| Formula | Space group | Functional | Theoretical band gap Eg [eV] | expt. |
|---|---|---|---|---|
| RbSr₅Cr₈P₈ | Cm | r²SCAN+rVV10 | 0.00 | - |
| PdAgAu | Imm2 | r2SCAN | 0.00 | - |
| SrMgBe₄As₄ | P3̄m1 | HSE06 | 0.97 | - |
| Sb2O3 | Pnma | HSE06 | 4.13 | Sb2O3 (Fd-3m): optical gap 4.0 eV (roughly, for indirect transitions, at an unstated temperature, by optical measurements) |
| Lu2WO6 | P42/mnm | HSE06 | 4.15 | - |
| CuScTe₂ | P3m1 | HSE06 | 0.83 | - |
| Mg₂HgSe₂ | P3c1 | HSE06 | 1.13 | - |
| Si₃₃C₃₁ | Pm | r2SCAN | 1.55 | - |
| BaLaHOF₂ | R3̄m | HSE06 | 4.93 | - |
| LuGaO₃ | P6₃cm | HSE06 | 4.62 | - |
| dinickel germanide | C2/c | r2SCAN | 0.00 | - |
| LiCuCdSiSe₂S₂ | C2 | r²SCAN+rVV10 | 1.90 | - |